Simulation summary

- IrFe<sub>2</sub>Co<sub>2</sub>Ni (P2<sub>1</sub>), superlattice, 2/2 stacking: r2SCAN meta-GGA magnetization M 1.74 μB/atom
- VIr<sub>3</sub> (Pm-3m): SOGGA volume per atom 13.6 A^3/atom; vs experimental value: volume 13.83 Å³/atom (diffraction)
- CaCdO<sub>2</sub> (P4/mmm), superlattice, 1/1 stacking: evGW0@r²SCAN theoretical band gap 1.58 eV; vs experimental value: Cd0.5Ca0.5O (alloy, Fm-3m): optical gap 2.83 eV
- CdCN<sub>2</sub> (R-3m): PET-MAD-S 1.6 (machine-learned potential) volume per atom 13.2 A^3/atom; vs experimental value: volume 13.10 Å³/atom (diffraction)
- CdHgOTe (I212121), 1 + 1 superlattice: HSE06 hybrid DFT theoretical band gap 0.00 eV
- Sr<sub>2</sub>LiCuP<sub>2</sub> (Pmm2), superlattice, 2/2 stacking: DFT (PBEsol) G<sub>VRH</sub> 39.11 GPa, VRH Young's modulus 95.53 GPa, Poisson's ratio (Hill) 0.221, longitudinal sound speed in the polycrystalline material 5.178 km/s, v<sub>t</sub> (polycrystal) 3.098 km/s, Debye characteristic temperature from elastic data 370.6 K
- Co3Ni3Cu2 (Pmm2), 1 + 1 superlattice: r2SCAN meta-GGA density of states within about 0.4 eV of the Fermi energy 0.905 states/eV per atom, spin polarization P close to the Fermi level -66.94 %, highest spin moment of any atom 1.953 μ_B
- Zr<sub>2</sub>InN (R-3m): MS0 density of states within about 0.4 eV of the Fermi energy 0.406 states/eV per atom
- Ba<sub>2</sub>AuAs (Fm-3m): RPA@r²SCAN E<sub>form</sub> -1.09 eV/atom
- SrCaPd<sub>4</sub>Al<sub>2</sub> (Pmm2), superlattice, 1/1 stacking: DFT (PBEsol) E<sub>form</sub> -0.73 eV/atom
- Zr<sub>2</sub>CuAsP (P3m1), superlattice, 2/2 stacking: PET-MAD-S 1.6 (machine-learned potential) Debye characteristic temperature from elastic data 395.6 K
- Co3Ru3Al5Ge (Cmm2), 1 + 1 superlattice: WC density of states within about 0.4 eV of the Fermi energy 0.533 states/eV per atom
- ZrNi<sub>2</sub>Ge<sub>2</sub> (I4/mmm): SevenNet-l3i5 (machine-learned potential) C<sub>44</sub> 37.53 GPa, max. Γ phonon freq. (computed cell) 280.6 cm-1, Poisson's ratio (Hill) 0.398, longitudinal sound speed in the polycrystalline material 5.032 km/s, v<sub>t</sub> (polycrystal) 2.071 km/s, Debye characteristic temperature from elastic data 282.2 K
- Sn2Ge2SeSTe2 (Pm): rev-vdW-DF2 volume per atom 27.1 A^3/atom
- Ca2Pt2Al (Immm): DFT (PBEsol) volume per atom 20.8 A^3/atom
- Sr<sub>3</sub>Pb<sub>3</sub>N<sub>2</sub>Bi<sub>2</sub> (P-6m2), superlattice, 1/1 stacking: DFT-LDA volume per atom 26.2 A^3/atom